When Ag2In (space group Cmcm) is calculated with HSE06, the calculated band gap Eg is 0.0 eV.
When ordered ScHf2As0.5P0.5 (space group C2/m) ((2+2) SL) is calculated with r2SCAN, the average distance from As to its 9 nearest neighbors is 2.824 Å and the average distance from P to its 9 nearest neighbors is 2.774 Å.
We ran HSE06 on VCrN (space group P31m) ((1+1) SL) and found that its volume per atom is 10 Å^3/atom.
We ran r2SCAN on TiMnV4Mo2 (space group Pmmn) ((2+2) SL) and found that its calculated band gap Eg is 0.0 eV.
When Sn2CdGeSeSTe2 (space group Pm) ((1+1) SL) is calculated with rev-vdW-DF2, the E_form is -0.3 eV atom⁻¹.
We ran vdW-DF-cx on Ba2Sr2SbBiO (space group Cm) (2 + 2 superlattice) and found that its calculated band gap Eg is 1.0 eV.
We ran r2SCAN on NbAs2 (niobium diarsenide) (space group C2/m) and found that its volume per atom is 18 Å^3/atom. Experiment gives it a volume of 18.01 Å³/atom (295 K, diffraction).
When MgSnN2 (magnesium tin nitride) (space group Cm) is calculated with r2SCAN, the electron effective mass is 0.15 m₀.